{"compound": "NiPS3", "space_group": "C2/m", "system": "+2.4% uniaxial strain parallel to [010]", "method": "PBE+D3(BJ)", "remark": "not the ground state", "volume [Å³ per atom]": 17.9}
{"compound": "ideal β-cristobalite SiO2", "system": "(111) plane strained biaxially by +1%, remaining dimensions unchanged", "method": "Tersoff (force field)", "strain energy E_s [meV atom⁻¹]": 2.966, "mean in-plane stress σ_∥ (positive = tensile) [GPa]": 2.562}
{"compound": "anticotunnite Na2S", "method": "GGA-PBE", "volume [Å³ per atom]": 21.7, "measured": "Na2S (Fm-3m): volume = 23.39 Å³/atom (diffraction)"}
{"compound": "PtPdNi2Ge4", "space_group": "Pm", "method": "DFT-LDA", "remark": "doubtful: it includes the strain energy of another functional's geometry", "heat of formation [eV per atom]": -0.44}
{"compound": "ZnSiN2", "space_group": "R3m", "system": "at 5 GPa", "method": "PBE0@PBE", "calculated band gap E_g [eV]": 3.11}
{"compound": "Ti2SeS", "space_group": "Pmm2", "system": "+3.6% biaxial strain parallel to (010)", "method": "GFN1-xTB (tight binding)", "D(E) averaged from about 0.2 eV below to about 0.2 eV above E_F [states/eV per atom]": 3.249, "Fermi-surface average of v_F [10⁵ m/s]": 0.378, "mean in-plane stress σ_∥ (positive = tensile) [GPa]": 4.820}
{"compound": "Cr5FeAs3", "space_group": "Imm2", "method": "GGA-PBE", "volume [Å³ per atom]": 13.3}
{"compound": "MgCd5S3Se3", "space_group": "P3m1", "method": "PET-MAD-S 1.6 (machine-learned potential)", "heat of formation [eV per atom]": -0.92}